crystal; space group; theory; remark; result; experiment
h-lutetium manganite; P63cm; rev-vdW-DF2; -; "lattice constant a 6.001 Å; lattice constant c 11.451 Å"; a = 6.032, c = 11.358 Å (hexagonal, powder, XRD Rietveld refinement)
C15 LuFe2; Fd-3m; BEEF-vdW; -; lattice constant a 7.221 Å; a = 7.222 Å (C15 Cu2Mg type)
CsSmGeSe4; P212121; RPBE; -; "lattice constant a 7.002 Å; lattice constant b 7.318 Å; lattice constant c 19.474 Å"; a = 6.707, b = 7.067, c = 18.334 Å (298 K, diffraction, on the paper's own axes)
tetragonal ThOS (thorium oxysulfide); P4/nmm; B3LYP; -; "lattice constant a 4.006 Å; lattice constant c 6.857 Å"; a = 3.96, c = 6.75 Å (PbFCl type)
rock-salt yttrium antimonide; Fm-3m; BEEF-vdW; -; lattice constant a 6.232 Å; a = 6.165 Å (NaCl type)
TlSe-type thallium indium diselenide; -; r2SCAN+rVV10; -; "lattice constant a 8.060 Å; lattice constant c 6.859 Å"; a = 8.075 Å
Cu2CoSnS4; I-42m; r2SCANh; -; "lattice constant a 5.385 Å; lattice constant c 10.777 Å"; a = 5.396, c = 10.789 Å (X-ray powder diffraction)
orthorhombic CoGa2O4 (cobalt gallate); Imma; PBE+U; -; "lattice constant a 5.871 Å; lattice constant b 6.017 Å; lattice constant c 8.460 Å"; -
Ni3V2O8; Cmce; rev-vdW-DF2; -; "lattice constant a 5.872 Å; lattice constant b 11.398 Å; lattice constant c 8.186 Å"; a = 5.927, b = 11.377, c = 8.233 Å (orthorhombic Kagome-staircase, 300 K, Cmca setting, powder XRD, on the paper's own axes)
triclinic K2Mn(SO4)2·2H2O; P-1; r2SCAN+D3; D3 may have made this false; "lattice constant a 6.537 Å; lattice constant b 7.236 Å; lattice constant c 10.628 Å; cell angle α 72.76 degrees; cell angle β 74.19 degrees; cell angle γ 70.08 degrees"; -
monoclinic FeTe2O5Br; P21/c; RPBE; it relaxed far from the starting structure; "lattice constant a 17.313 Å; lattice constant b 6.682 Å; lattice constant c 17.834 Å; cell angle β 111.23 degrees"; -
AlB2-type ZrB2; P6/mmm; revPBE+D3; -; "lattice constant a 3.132 Å; lattice constant c 3.495 Å"; a = 3.17 Å (AlB2 type)
orthorhombic lanthanum orthoferrite; Pnma; PBE0; -; "lattice constant a 5.582 Å; lattice constant b 7.843 Å; lattice constant c 5.534 Å"; a = 5.556, b = 5.565, c = 7.862 Å (orthorhombic perovskite, powder, 300 K, Pbnm setting, on the paper's own axes)
rock-salt barium sulphide; Fm-3m; HSE; -; lattice constant a 6.405 Å; a = 6.39 Å (rock salt)
Heusler Mn2VGa; Fm-3m; BLYP; -; lattice constant a 5.890 Å; a = 5.905 Å (polycrystal, X-ray diffraction)
monoclinic potassium hexafluoroyttrate; -; vdW-DF2; -; "lattice constant a 6.387 Å; lattice constant b 6.668 Å; lattice constant c 10.980 Å; cell angle β 124.21 degrees"; a = 6.338, b = 6.543 Å (single crystal, single-crystal X-ray diffraction, on the paper's own axes)
RbBa2P5O15; Pc; LAK; -; "lattice constant a 8.693 Å; lattice constant b 7.323 Å; lattice constant c 13.888 Å; cell angle β 128.30 degrees"; -
orthorhombic YNiSi3; Cmmm; PBE0; -; "lattice constant a 3.908 Å; lattice constant b 20.903 Å; lattice constant c 3.935 Å"; a = 3.93, b = 21.021, c = 3.96 Å (single crystal, single-crystal X-ray diffraction, on the paper's own axes)
tetragonal TmPO4 (thulium orthophosphate); I41/amd; RPBE; -; "lattice constant a 6.978 Å; lattice constant c 6.023 Å"; a = 6.829, c = 5.98 Å (diffraction)
LiGaO2; Pna21; revPBE; -; "lattice constant a 5.507 Å; lattice constant b 6.511 Å; lattice constant c 5.140 Å"; a = 5.406, c = 5.013 Å (on the paper's own axes)
L12 HfRh3; -; AM05; -; lattice constant a 3.886 Å; a = 3.912 Å (Cu3Au type)
cubic Ru2VSi; Fm-3m; OFR2; -; lattice constant a 5.881 Å; -
rhombohedral LiSn2As2; R-3m; BEEF-vdW; -; "lattice constant a 4.074 Å; lattice constant c 26.040 Å"; -
Cs2In2(Te4O10)(TeO3)2; P-1; HSEsol; -; "lattice constant a 5.779 Å; lattice constant b 7.794 Å; lattice constant c 11.173 Å; cell angle α 78.41 degrees; cell angle β 89.65 degrees; cell angle γ 71.47 degrees"; -
braunite (Mn7SiO12); -; BLYP; -; "lattice constant a 9.621 Å; lattice constant c 18.899 Å"; a = 9.408 Å (braunite)
cubic Ru3Sn7; Im-3m; PBE0; -; lattice constant a 9.340 Å; a = 9.351 Å (Ir3Sn7 type (D8f))
pyrochlore-type lanthanum zirconate; -; GGA-PBE; -; lattice constant a 10.858 Å; a = 10.795 Å (powder XRD at ambient conditions)
monoclinic K3Cr2P3S12; P21/c; GGA-PBEsol; -; "lattice constant a 9.721 Å; lattice constant b 12.316 Å; lattice constant c 19.261 Å; cell angle β 113.74 degrees"; -
L12 TmPt3; -; HSE06+D3; -; lattice constant a 3.986 Å; a = 4.042 Å (ordered Cu3Au type)
α-aluminium oxide; R-3c; B3LYP; -; "lattice constant a 4.779 Å; lattice constant c 13.061 Å"; a = 4.76, c = 12.99 Å (sapphire)
C15 GdFe2; Fd-3m; GGA-PBEsol; -; lattice constant a 7.120 Å; a = 7.393 Å (powder, energy-dispersive XRD at zero pressure)
monoclinic Pb7O4(BO3)Br3; C2/c; BLYP; it relaxed far from the starting structure; "lattice constant a 17.614 Å; lattice constant b 9.256 Å; lattice constant c 22.884 Å; cell angle β 99.04 degrees"; -